Simulation summary

Task: estimate the revPBE result for ordered CdSe₀.₅S₀.₅ [Pmn2₁] (biaxial ε∥ = +1.5%, (001) plane).
Answer: cell volume per atom 28.5 Å3/atom

Task: estimate the DFT-PBE result for Ni₄Co₂FeMn [Pmm2] (biaxial ε∥ = +1%, (010) plane).
Answer: cell volume per atom 11.3 Å3/atom

In the lab, InKP2S7 (C2) shows a volume of 24.74 Å³/atom (diffraction).
Q: What does DFT-r2SCAN give for InKP₂S₇ [C2]?
A: The cell volume per atom is 25.5 Å3/atom.

Task: estimate the GFN1-xTB (tight binding) result for ordered Si₀.₅Ge₀.₂₅Sn₀.₂₅ [P4̄m2] (-2% uniaxial deformation along [001]).
Answer: cell volume per atom 24.8 Å3/atom

Experiment gives InSm3N (Pm-3m) a volume of 23.64 Å³/atom (diffraction).
Task: estimate the DFT-PBE result for inverse perovskite InSm₃N.
Answer: cell volume per atom 25.1 Å3/atom

Q: What does vdW-DF2 give for AgW [Cmmm]?
A: The cell volume per atom is 18.3 Å3/atom.

Task: estimate the MACE-MPA-0 (machine-learned potential) result for ordered Sn₀.₅Si₀.₅Se₂ [I4̄].
Answer: cell volume per atom 30.3 Å3/atom

In the lab, unstrained H2SeO4 (P212121) shows a volume of 11.54 Å³/atom (diffraction).
Task: estimate the MACE-MPA-0+D3(BJ) (machine-learned potential) result for H₂SeO₄ [P2₁2₁2₁] (+1% uniaxial deformation along [010]).
Answer: cell volume per atom 12.2 Å3/atom

Task: estimate the GFN1-xTB (tight binding) result for ordered Al₀.₅Ga₁.₅O₃ [R3].
Answer: cell volume per atom 10.3 Å3/atom

Q: What does DFT-r2SCAN give for Al₂In₅P₅Sb₂ [R3m]?
A: The cell volume per atom is 26.7 Å3/atom.

Q: What does vdW-DF2 give for CuPt-ordered GaP₀.₅As₀.₅ [R3m] (biaxial ε∥ = +1.5%, (112̄0) plane)?
A: The cell volume per atom is 24.9 Å3/atom.

Task: estimate the PBE+D3 result for B3 AlP.
Answer: cell volume per atom 20.6 Å3/atom